When Ga2In2SbAs3 (Cm) is calculated with r2SCAN+SOC, the average volume per atom is 27 Å^3/atom. When Ra2LuBiO6 (Fm-3m) is calculated with PET-MAD-S 1.6 (machine-learned potential), the average volume per atom is 16 Å^3/atom. We ran r²SCAN on Cs3Li3Bi2 (R-3m) and found that its average volume per atom is 42 Å^3/atom. When Fe3Mn (Pm-3m) is calculated with PET-OMat-S (machine-learned potential), the average volume per atom is 11 Å^3/atom. We ran PET-OMat-S+D3(BJ) (machine-learned potential) on Sr6ZrO8 (Fm-3m) (at 8 GPa) and found that its average volume per atom is 16 Å^3/atom. We ran PET-OMat-S (machine-learned potential) on AlHfTi6 (P-6m2) (-0.5% (0001) biaxial strain) and found that its average volume per atom is 18 Å^3/atom. When Sc6Bi2SbS3 (C2/m) is calculated with GGA-PBEsol, the average volume per atom is 21 Å^3/atom. When In4P2AsSb (P3m1) (pressure: 2 GPa) is calculated with r²SCAN, the average volume per atom is 28 Å^3/atom. When ZnCdMg2O4 (P-4m2) (-1% axial strain in the [001] direction) is calculated with GGA-PBEsol, the average volume per atom is 13 Å^3/atom. Experimentally, MnCr2S4 (Fd-3m) has a volume of 18.45 Å³/atom (diffraction). When MnCr2S4 (P-1) is calculated with SevenNet-0 (machine-learned potential) (remark: doubtful), the average volume per atom is 18 Å^3/atom. When Mg2HgCd2S5 (R3m) is calculated with GAM, the average volume per atom is 26 Å^3/atom. We ran r²SCAN on Co2TaB2 (Fmmm) and found that its average volume per atom is 9 Å^3/atom. Experiment gives unstrained Pd (Fm-3m) a volume of 14.71 Å³/atom (diffraction). When Pd (Fm-3m) (+3.6% uniaxial strain along [110]) is calculated with LDA, the average volume per atom is 14 Å^3/atom. When Al2RuW (Amm2) is calculated with HSE06, the average volume per atom is 14 Å^3/atom. When Zn2CaBaSi2 (P-3m1) is calculated with AM05, the average volume per atom is 23 Å^3/atom. In the lab, unstrained SnSe2 (P-3m1) shows a volume of 25.73 Å³/atom (diffraction). When SnSe2 (I-42d) (-3% axial strain in the [110] direction) is calculated with PET-OMat-S (machine-learned potential), the average volume per atom is 34 Å^3/atom.